Computed values

With r2SCAN+rVV10, we obtain for C16H12F16I2N2 [P-1] a volume of 11.5 Å³/atom. As measured, C16H12F16I2N2 (P-1) has a volume of 12.42 Å³/atom (200 K, diffraction).